{"formula": "Rb2ZrCl2I4", "sg": "C2/m", "case": "+1.5% biaxial strain in the (001) plane, other dimensions held", "xc": "r2SCAN", "remark": "without LO-TO splitting", "highest-frequency Γ mode without LO–TO splitting [cm-1]": 307}
{"formula": "Li2CdGeSe2S2", "sg": "No. 1", "xc": "MACE-MPA-0 (machine-learned potential)", "volume [Å3/atom]": 24}
{"formula": "Lu2ScF9", "sg": "No. 148", "xc": "PET-MAD-S 1.6 (machine-learned potential)", "volume [Å3/atom]": 13}
{"formula": "CaLaCu2As2", "sg": "No. 164", "xc": "PET-OMat-S (machine-learned potential)", "bulk modulus K [GPa]": 72}
{"formula": "Cd3STe2", "sg": "No. 44", "xc": "PET-OMAD-S (machine-learned potential)", "lowest Γ-point phonon frequency excluding acoustic modes (imaginary reported as negative) [cm-1]": 33.04}
{"formula": "Al2SSe2", "sg": "No. 109", "xc": "PBEsol", "formation energy [eV atom⁻¹]": -0.9}
{"formula": "Ag2HgGeS3Te", "sg": "No. 8", "case": "+3% biaxial strain parallel to (001), zero out-of-plane strain", "xc": "HSE06", "calculated lowest direct band-gap energy E_dir [eV]": 0.838, "strain-induced change in total energy [meV atom⁻¹]": 12.99, "average in-plane stress (tensile positive) [GPa]": 2.656}
{"formula": "SbAsP6", "sg": "R3", "xc": "BLYP+D3(BJ)+SOC", "lowest Γ-point phonon frequency excluding acoustic modes (imaginary reported as negative) [cm-1]": 65.90}
{"formula": "Ga2AlN3", "sg": "I-4m2", "case": "-1.5% biaxial strain in the (110) plane", "xc": "HSE06", "calculated energy band gap [eV]": 3.8, "observed": "Ga2AlN3 (alloy, P63mc): band gap = 4.09 eV (film, photoluminescence peak)"}
{"formula": "LaNbO4", "sg": "Cmc21", "xc": "PBEsol", "static dielectric constant κ": 113, "observed": "LaNbO4 (C2/c): static permittivity = 19.3 (powder, microwave dielectric measurement)"}
{"formula": "ordered In0.5Al1.5NAs", "sg": "No. 156", "xc": "PBEsol", "volume [Å3/atom]": 17}
{"formula": "Sn2Pb2CGe3", "sg": "No. 25", "xc": "PBEsol", "formation energy [eV atom⁻¹]": 0.5}
{"formula": "BeCdGe2As4", "sg": "I-4", "case": "-2% uniaxial strain along [001]", "xc": "HSE06", "avg. transverse strain ε_T [%]": 0.647}
{"formula": "SrO4", "sg": "No. 10", "xc": "LDA", "density of states N(E) averaged over approximately E_F ± 0.2 eV [states/eV per atom]": 0.873}
{"formula": "Rb2MgO2", "sg": "No. 72", "xc": "r2SCAN", "CBM effective mass [m_e]": 0.36}
{"formula": "ZnMg2", "sg": "I4/mcm", "xc": "PET-OMat-S (machine-learned potential)", "lowest Γ-point phonon frequency excluding acoustic modes (imaginary reported as negative) [cm-1]": 101.0}
{"formula": "BaHfF6", "sg": "R-3m", "xc": "PET-MAD-S 1.6 (machine-learned potential)", "lowest Γ-point phonon frequency excluding acoustic modes (imaginary reported as negative) [cm-1]": -66.47}
{"formula": "Ti2NiH2", "sg": "No. 139", "xc": "WC", "density of states N(E) averaged over approximately E_F ± 0.2 eV [states/eV per atom]": 0.924}
{"formula": "TiRhAl2", "sg": "No. 99", "xc": "OFR2", "formation energy [eV atom⁻¹]": -0.6}
{"formula": "Ti2ZrNi", "sg": "No. 123", "xc": "r2SCAN", "density of states N(E) averaged over approximately E_F ± 0.2 eV [states/eV per atom]": 0.933, "Fermi-surface average of v_F [10⁵ m/s]": 2.818, "orientationally averaged unscreened plasma frequency [eV]": 3.768, "in-plane Drude plasma frequency [eV]": 3.904, "unscreened plasma frequency along c [eV]": 3.479, "ρ × λ (directional average) [10⁻¹⁶ Ω m²]": 11.96}
{"formula": "Ti2SiMoC4", "sg": "P3m1", "xc": "PET-OMat-S (machine-learned potential)", "formation energy [eV atom⁻¹]": 0.0}
{"formula": "ordered Ga0.25Al0.75As", "sg": "No. 160", "xc": "SCAN0", "calculated lowest direct band-gap energy E_dir [eV]": 2.896, "observed": "Ga0.25Al0.75As (alloy, F-43m): smallest direct gap = 2.42 eV (300 K, Schottky barrier photoresponse)"}
{"formula": "VMoNbS6", "sg": "No. 8", "case": "-1% (001) biaxial strain", "xc": "r2SCAN+D3(BJ)", "lowest Γ-point phonon frequency excluding acoustic modes (imaginary reported as negative) [cm-1]": 124.6}
{"formula": "Ga4BAs5", "sg": "I-4m2", "case": "+1% uniaxial strain along [100]", "xc": "PBEsol", "volume [Å3/atom]": 21}